With DFT (r2SCAN), we obtain for In2Al2B3N7 in Imm2 (remark: doubtful: two programs disagree under PBEsol) a m_h* (harmonic average over directions) of 0.741 m0.
With PET-OMat-S (machine-learned potential), we obtain for WHfO4 in P2_13 a min. optical phonon freq. at Γ (imag. as negative) of 63.89 1/cm.
Calculations on Ag2FeCuP2O8 in P-4 (-1.5% uniaxial strain along [001]) with hybrid DFT (HSE06) (remark: doubtful: it relaxed to a cell whose proportions differ from the given one's by over 8%) yield an average volume per atom of 14 Å^3/atom.
Calculations on BiGaO2S in P4mm with hybrid DFT (HSE06) yield a formation energy from the elements of -1.2 eV per atom.
Calculations on Cr3As in Pm-3n with hybrid DFT (HSE06) yield a near-Fermi-level density of states (DOS, window half-width ≈ 0.2 eV) of 0.453 states/eV per atom.
Calculations on CoAl2TeO8 in Cmmm with DFT (r2SCAN) yield a formation energy from the elements of -2.1 eV per atom.
With EV93, we obtain for GaAlPAs in Pmm2 (at 1.5 GPa) a calculated energy band gap of 1.7 eV.
With vdW-DF3-opt2, we obtain for Sc4Sb3Se in Cmmm (+1% isotropic strain within the (001) plane) a near-Fermi-level density of states (DOS, window half-width ≈ 0.2 eV) of 0.335 states/eV per atom, a strain energy of 1.894 meV/atom and an average in-plane stress (tensile positive) of 1.363 GPa.
With hybrid DFT (HSE06), we obtain for Ag4CuCl5 in R3m (+0.8% isotropic strain within the (0001) plane) a (0001) out-of-plane strain of -0.929 %.
Calculations on Ti3RuZn2 in P4/mmm ([001] axis strained by +3%, remaining dimensions unchanged) with OFR2 yield a calculated energy band gap of 0.0 eV.
Calculations on zinc tantalate in C2 (-2.4% isotropic strain within the (001) plane) with HSE06+BSE yield a lowest direct exciton binding energy of 0.701 eV, a lowest optically allowed excitonic transition energy of 5.264 eV and an index of refraction n at a wavelength of 589 nm accounting for electron-hole attraction of 2.155.
Calculations on NS2 in Im-3 with DFT (LDA) (remark: doubtful: the gap is so narrow that the bands may be crossed or inverted) yield a calculated energy band gap of 0.1 eV.
Calculations on UNiSb2 in P4/nmm with DFT (r2SCAN) (remark: not the ground state; doubtful) yield an average volume per atom of 22 Å^3/atom.
Calculations on TiRuFeGe in F-43m with SCAN+rVV10 (remark: doubtful) yield an electron band mass of 1.40 m0.
Calculations on LaY4Cd5 in P4/mmm with DFT (r2SCAN) yield a formation energy from the elements of -0.4 eV per atom.
Calculations on BaLa2MgS5 in I4/mcm (-2% axial strain in the [110] direction) with DFT (r2SCAN) yield a mean transverse normal strain of 0.504 %.
Calculations on GaAs5Se6Te3 in P3m1 with rev-vdW-DF2 yield an average volume per atom of 25 Å^3/atom.
Calculations on NiTi in P-3 (+1% uniaxial strain along [0001]) with hybrid DFT (HSE06) yield a calculated energy band gap of 0.0 eV. In the lab, unstrained NiTi (austenite, Pm-3m) shows a band gap of 0 eV (metallic, no gap).
With DFT (LDA), we obtain for CaMgCo4 in F-43m a magnetic moment of 0.8 Bohr magnetons per atom.
Calculations on K3InH2F4 in C2/m with hybrid DFT (HSE06) yield a calculated energy band gap of 6.5 eV.
Calculations on Co4PdCu in P-6 (+0.8% axial strain in the [11-20] direction) with DFT (PBEsol) yield a mean transverse normal strain of -0.259 %.
With HSE06+D3, we obtain for C18H10Cl2O2S2 in P-1 (at 1 GPa) an average volume per atom of 11 Å^3/atom. In the lab, C18H10Cl2O2S2 (P-1) at ambient pressure shows a volume of 11.20 Å³/atom (130 K, diffraction).
Calculations on Ga2Al4P5As in Cm (+1% isotropic strain within the (001) plane) with mBJ yield an electron band mass of 0.40 m0.
Calculations on RbAg2PS4 in I-42m (at the lattice parameters of KAg2PS4) with DFT (PBEsol) (remark: without LO-TO splitting) yield a maximum zone-center phonon frequency (no LO-TO splitting) of 523 1/cm.